Simulation summary

formula & space group & case & theory & remark & result & expt. \\
\hline
zircon-type BiVO4 & - & (001) plane strained biaxially by -1.2% & r²SCAN & - & lattice constant a 7.222 Å; lattice constant c 6.505 Å; density 6.341 g/cm³; mean distance to the nearest neighbour 1.822 Å; shortest distance from Bi to its first shell of neighbours 2.353 Å; longest distance from Bi to its first shell of neighbours 2.526 Å & unstrained BiVO4 (I41/amd): a = 7.305, c = 6.463 Å (300 K, synchrotron powder XRD); unstrained BiVO4 (dreyerite, I41/amd): density 6.25 g/cm³ (X-ray) \\
monoclinic W4BC & P2/c & (100) plane strained biaxially by -1.5% & r²SCAN & - & lattice constant a 4.789 Å; lattice constant b 6.031 Å; lattice constant c 5.215 Å; density 16.72 g/cm³; mean distance to the nearest neighbour 2.111 Å; shortest distance from W to its first shell of neighbours 2.095 Å & - \\
triclinic C7H3ClN2O2 & P-1 & uniaxially strained by +0.8% along [010] & HSE06+D3 & - & lattice constant a 7.155 Å; lattice constant b 7.753 Å; lattice constant c 7.720 Å; density 1.593 g/cm³; mean distance to the nearest neighbour 1.222 Å; shortest distance from O to its first shell of neighbours 1.221 Å & C7H3ClN2O2 (P-1): a = 7.226, b = 7.761, c = 7.797 Å (single crystal, 294 K, single-crystal X-ray diffraction, on the paper's own axes) \\
φ-AgIn2 & I4/mcm & uniaxially strained by -0.75% along [001] & r²SCAN & doubtful: the k-mesh, or the interpolation on it, may be too coarse & lattice constant a 6.870 Å; lattice constant c 5.692 Å; shortest distance from Ag to its first shell of neighbours 2.846 Å & unstrained AgIn2 (γ, CuAl2 type (C16), I4/mcm): a = 6.87, c = 5.6 Å \\
monoclinic CuBiO2 & P2_1/m & (001) plane strained biaxially by -1.5% & GGA-PBEsol & - & lattice constant a 5.943 Å; lattice constant b 3.531 Å; lattice constant c 6.612 Å; density 8.046 g/cm³; mean distance to the nearest neighbour 1.909 Å; shortest distance from Bi to its first shell of neighbours 2.189 Å & - \\
tetragonal BaSrTi2Sn4O12 & I4mm & (001) plane strained biaxially by -1% & GGA-PBEsol & - & lattice constant a 5.574 Å; lattice constant c 16.88 Å; density 6.256 g/cm³; mean distance to the nearest neighbour 2.071 Å; shortest distance from Ba to its first shell of neighbours 2.676 Å; longest distance from Ba to its first shell of neighbours 3.022 Å & - \\
monoclinic C2H6Br2SSe & P2_1/c & - & r2SCAN+D3(BJ) & - & lattice constant a 6.529 Å; lattice constant b 6.945 Å; lattice constant c 16.14 Å; density 2.779 g/cm³; mean distance to the nearest neighbour 1.497 Å; β of the conventional cell 100.7 ° & a = 6.518, b = 6.895, c = 16.17 Å (single crystal, 100 K, single-crystal X-ray diffraction, on the paper's own axes) \\
Co4Al2Si3Ge & Cm & at 5 GPa & r²SCAN & - & lattice constant a 11.38 Å; lattice constant b 3.881 Å; lattice constant c 6.729 Å; density 6.183 g/cm³; mean distance to the nearest neighbour 2.275 Å; shortest distance from Ge to its first shell of neighbours 2.269 Å & - \\
hexagonal Zr3IrCoNiAl3 & P-6 & - & r²SCAN & - & lattice constant a 7.025 Å; lattice constant c 3.416 Å; density 7.558 g/cm³; mean distance to the nearest neighbour 2.573 Å & - \\
CsCl-type TiRu & - & uniaxially strained by -1.5% along [111] & r²SCAN & - & lattice constant a 3.065 Å; density 8.594 g/cm³; mean distance to the nearest neighbour 2.619 Å; shortest distance from Ru to its first shell of neighbours 2.619 Å; longest distance from Ru to its first shell of neighbours 2.666 Å; mean transverse strain 0.501 % & unstrained TiRu (B2, Pm-3m): a = 3.067 Å \\
rhombohedral Y2IrPd3 & R-3m & - & r²SCAN & - & lattice constant a 5.333 Å; lattice constant c 13.43 Å; density 10.38 g/cm³; mean distance to the nearest neighbour 2.828 Å & - \\
laitakarite (Bi4Se3) & R-3m & +2.4% uniaxial strain along [11-20] & r2SCAN+D3(BJ) & - & lattice constant a 4.270 Å; lattice constant c 40.35 Å; density 8.262 g/cm³; mean distance to the nearest neighbour 2.942 Å; shortest distance from Bi to its first shell of neighbours 2.877 Å; longest distance from Bi to its first shell of neighbours 3.095 Å & unstrained Bi4Se3 (laitakarite type, R-3m): a = 4.27, c = 39.97 Å \\
gamma-nitrogen (N) & - & - & rev-vdW-DF2 & doubtful & lattice constant a 3.948 Å & - \\
hexagonal Sr2PtCu & P6_3/mmc & (0001) plane strained biaxially by -3% & r²SCAN & - & lattice constant a 4.232 Å; lattice constant c 15.86 Å; density 5.855 g/cm³; mean distance to the nearest neighbour 2.803 Å; shortest distance from Pt to its first shell of neighbours 2.444 Å; longest distance from Pt to its first shell of neighbours 2.444 Å & - \\
wurtzite InSb & - & uniaxially strained by -1.2% along [0001] & r²SCAN & - & lattice constant a 4.636 Å; lattice constant c 7.519 Å; density 5.615 g/cm³; mean distance to the nearest neighbour 2.830 Å; shortest distance from In to its first shell of neighbours 2.830 Å; longest distance from In to its first shell of neighbours 2.833 Å & InSb (P63mc): a = 4.571, c = 7.522 Å (nanostructure, X-ray diffraction); unstrained InSb (cubic -43m, F-43m): density 5770 kg/m³, or 5.77 g/cm³ \\
Ti4CoCu8Al3 & P4/mmm & -1.6% biaxial strain in the (001) plane & GGA-PBEsol & - & lattice constant a 2.828 Å; lattice constant c 26.03 Å; density 6.696 g/cm³; mean distance to the nearest neighbour 2.538 Å; shortest distance from Ti to its first shell of neighbours 2.631 Å; longest distance from Ti to its first shell of neighbours 3.310 Å & - \\
monoclinic Cu2SO3 & P2_1/c & (010) plane strained biaxially by +1.6% & r²SCAN & - & lattice constant a 4.308 Å; lattice constant b 7.162 Å; lattice constant c 9.630 Å; density 4.946 g/cm³; mean distance to the nearest neighbour 1.706 Å; shortest distance from S to its first shell of neighbours 1.520 Å & - \\
tetragonal Zr5Te4 & I4/m & - & r²SCAN & - & lattice constant a 10.86 Å; lattice constant c 3.881 Å; density 7.012 g/cm³; mean distance to the nearest neighbour 2.953 Å; shortest distance from Te to its first shell of neighbours 2.936 Å; longest distance from Te to its first shell of neighbours 3.092 Å & a = 10.766, c = 3.842 Å (293 K, diffraction) \\
rhombohedral Pb3Zn2Te5 & R-3m & - & r²SCAN & - & lattice constant a 4.359 Å; lattice constant c 54.70 Å; density 7.696 g/cm³; mean distance to the nearest neighbour 3.076 Å & - \\
monoclinic Pb5Se5S & C2/m & - & r²SCAN & - & lattice constant a 13.45 Å; lattice constant b 6.004 Å; lattice constant c 8.499 Å; density 7.480 g/cm³; mean distance to the nearest neighbour 2.942 Å; β of the conventional cell 108.8 ° & - \\
monoclinic Ti8CdCu3 & C2/m & - & r²SCAN & - & lattice constant a 8.370 Å; lattice constant b 8.351 Å; lattice constant c 5.882 Å; density 5.926 g/cm³; mean distance to the nearest neighbour 2.730 Å; β of the conventional cell 110.7 ° & - \\
trigonal TeP2O6F2 & P-3 & (0001) plane strained biaxially by +1% & HSE06+D3 & - & lattice constant a 5.265 Å; lattice constant c 6.727 Å; density 3.327 g/cm³; mean distance to the nearest neighbour 1.574 Å; shortest distance from O to its first shell of neighbours 1.513 Å; longest distance from O to its first shell of neighbours 1.513 Å & - \\
hexagonal HfTiP & P-62m & - & r²SCAN & - & lattice constant a 6.770 Å; lattice constant c 3.618 Å; density 8.925 g/cm³; mean distance to the nearest neighbour 2.584 Å; shortest distance from Hf to its first shell of neighbours 2.733 Å; longest distance from Hf to its first shell of neighbours 3.019 Å & - \\
tetragonal Ta2W2Ru & I4/mmm & - & r²SCAN & - & lattice constant a 3.184 Å; lattice constant c 16.00 Å; density 17.02 g/cm³; mean distance to the nearest neighbour 2.742 Å & - \\
rhombohedral VFe4AlSi2 & R3m & - & r²SCAN & - & lattice constant a 3.925 Å; lattice constant c 38.58 Å; density 6.921 g/cm³; mean distance to the nearest neighbour 2.356 Å; shortest distance from Fe to its first shell of neighbours 2.316 Å; longest distance from Fe to its first shell of neighbours 2.842 Å & - \\
rhombohedral Ge3Si6C5 & R3m & under 3 GPa & r2SCAN+rVV10 & - & lattice constant a 2.907 Å; lattice constant c 71.91 Å; density 4.227 g/cm³; mean distance to the nearest neighbour 1.974 Å; shortest distance from C to its first shell of neighbours 1.511 Å; longest distance from C to its first shell of neighbours 1.931 Å & - \\
trigonal HfZrTaS6 & P3m1 & - & r2SCAN+D3(BJ) & - & lattice constant a 3.552 Å; lattice constant c 17.59 Å; density 5.558 g/cm³; mean distance to the nearest neighbour 2.520 Å; shortest distance from Hf to its first shell of neighbours 2.518 Å; longest distance from Hf to its first shell of neighbours 2.521 Å & - \\
monoclinic AuAsSe & P2_1/m & - & r²SCAN & - & lattice constant a 4.018 Å; lattice constant b 3.743 Å; lattice constant c 8.335 Å; density 9.316 g/cm³; mean distance to the nearest neighbour 2.537 Å; β of the conventional cell 93.91 ° & - \\
trigonal In6N4PAs & P3m1 & - & r²SCAN & - & lattice constant a 3.740 Å; lattice constant c 18.80 Å; density 6.203 g/cm³; mean distance to the nearest neighbour 2.234 Å; shortest distance from N to its first shell of neighbours 2.152 Å; longest distance from N to its first shell of neighbours 2.247 Å & - \\
monoclinic Co3GaAl2In & C2/m & (001) plane strained biaxially by -4.5% & GGA-PBEsol & - & lattice constant a 5.528 Å; lattice constant b 7.882 Å; lattice constant c 4.922 Å; density 7.606 g/cm³; mean distance to the nearest neighbour 2.407 Å; shortest distance from Ga to its first shell of neighbours 2.407 Å & - \\
tetragonal ordered Cd0.8Hg0.2O & I4/m & - & GGA-PBEsol & - & lattice constant a 7.512 Å; lattice constant c 4.712 Å; density 9.121 g/cm³; mean distance to the nearest neighbour 2.330 Å & - \\
orthorhombic La3Ni2Sn7 & Cmmm & uniaxially strained by -0.8% along [010] & r²SCAN & - & lattice constant a 4.630 Å; lattice constant b 27.55 Å; lattice constant c 4.645 Å; density 7.649 g/cm³; mean distance to the nearest neighbour 2.794 Å; shortest distance from La to its first shell of neighbours 3.279 Å & - \\